DFT results

Task: estimate the HSE06+D3 result for Ta₃TeI₇ (space group P6₃mc).
Answer: V/N 29.8 Å³/atom

Q: What does r2SCAN meta-GGA give for SrYPd₂ (space group Amm2)?
A: The V/N is 24.7 Å³/atom.

Q: What does r2SCAN meta-GGA give for the (311) face of PoO₂ (polonium dioxide) (space group Fm3̄m)?
A: The ionization energy is 5.56 eV.

Q: What does the study of a defect (r2SCAN, against HSE06's band edges, with one trapped carrier's self-interaction removed) give for a substitutional Zn impurity at the Y site in pyrochlore yttrium pyrogermanate (space group Fd3̄m)?
A: The defect formation energy at mid-gap under the most favorable growth conditions is 0.25 eV.

Q: What does r2SCAN meta-GGA give for the (130) surface of Zr3SiC (space group Cmcm)?
A: The E_surf is 1.81 J/m².

Q: What does r2SCAN+U give for Sr₈Y₃Cu₈CrNb₄O₃₂ (space group P1)?
A: The formation energy from the elements is -2.60 eV per atom.

Q: What does r2SCAN meta-GGA give for CaSnO3 (space group Pnma)?
A: The calculated density is 5.55 g/cm3, the formation energy with respect to competing phases is -23 meV atom⁻¹ and the cohesive energy (E_coh) is 5.25 eV per atom.
In the lab, CaSnO3 (Pnma) shows a density of 5.572 g/cm³ (perovskite type, X-ray cell volume).

Q: What does PET-MAD give for Mg₄Ag₅In(101̄10) surface (space group R3̄m)?
A: The adsorption energy of intact H₂ from a machine-learned potential, with geometries optimized by the same potential is -0.05 eV.

Task: estimate the r2SCAN meta-GGA result for Ca₂ZnN (space group Cmcm).
Answer: calculated density 3.26 g/cm3, formation energy with respect to competing phases 61 meV atom⁻¹, cohesive energy (E_coh) 3.27 eV per atom and DOS(EF) 0.34 per eV per atom

Q: What does r2SCAN meta-GGA give for Sc₂Hf₃N₄ (space group C2/m)?
A: The V/N is 12.8 Å³/atom.

Q: What does r2SCAN meta-GGA give for Th₂Zr₂N₃ (space group C2/m)?
A: The V/N is 17.1 Å³/atom.

Q: What does RPBE give for Tb₄GaS₃(100) surface (space group Pm3̄m)?
A: The DFT-RPBE adsorption energy E_ads of N is 0.13 eV.

Q: What does HSE06 hybrid DFT give for Na₂ZnSe₂ (space group Ibam)?
A: The formation energy from the elements is -1.06 eV per atom.

Task: estimate the r2SCAN meta-GGA result for Cu₆Al₅(111) surface (space group Cmm2).
Answer: E_surf 1.46 J/m²

Task: estimate the r2SCAN+rVV10 result for ZnMoN₂(101̄5) surface (space group P6₃mc).
Answer: E_surf 2.52 J/m²

Q: What does B3LYP give for Cu₈HfSi₃S₁₂ (space group P1)?
A: The theoretical band gap including spin-orbit coupling is 2.68 eV, the calculated density is 4.11 g/cm3 and the formation energy with respect to competing phases is 21 meV atom⁻¹.

Q: What does r2SCAN meta-GGA give for La2Ni4ZnSi3 (space group P4mm) (remark: the magnetic order is undecided)?
A: The largest local moment is 0.37 μ_B, the magnetization is 0.06 T, the abs((N_↑ − N_↓)/(N_↑ + N_↓)) at EF is 14 % and the lowest energy among non-FM spin configurations, referenced to FM is 0.2 meV per magnetic atom.

Q: What does r2SCAN meta-GGA give for HfTiAl(101̄2) surface (space group P6₃/mmc)?
A: The E_surf is 2.03 J/m².

Task: estimate the RPBE result for SrNi₄Zn₈(100) surface (space group I4/mmm) (remark: relaxed again to a volume 8% larger than its try's).
Answer: DFT-RPBE adsorption energy E_ads of H -0.31 eV, E_ads of CO (RPBE) -1.201 eV and H adsorption energy minus CO adsorption energy (RPBE) 0.90 eV

Task: estimate the HSE06, as a correction to r2SCAN+rVV10 result for the (010) surface of orthorhombic MgGeN2 (space group Pna21).
Answer: HSE06 ionization potential of the most stable surface 6.42 eV and electron affinity χ calculated with HSE06 2.24 eV

Q: What does r2SCAN+rVV10 give for K₃BiO₄ (space group P1̄)?
A: The magnetic moment per atom is 0.00 μB/atom.

Task: estimate the HSE06 hybrid DFT result for perovskite SmInO₃ (remark: 4f levels left out).
Answer: theoretical band gap 4.25 eV
Experimentally, it has an optical gap of 4.12 eV (powder, diffuse reflectance).

Q: What does r2SCAN meta-GGA give for CrTe8Se7O32 (space group P1) (remark: the magnetic order is undecided)?
A: The magnetic moment per atom is 0.04 μB/atom.

Q: What does r2SCAN meta-GGA give for Sr₂Ag₂Sn (space group C2/c)?
A: The V/N is 27.8 Å³/atom.